Simulation summary

WC run on ordered BaZr0.5Ti0.5O3 in P4/mmm, +3% biaxial strain in the (110) plane finished: calculated band gap = 1.90 eV; vs experiment: unstrained BaZr0.5Ti0.5O3 (alloy, Pm-3m): band gap 3.3 eV (diffuse reflectance)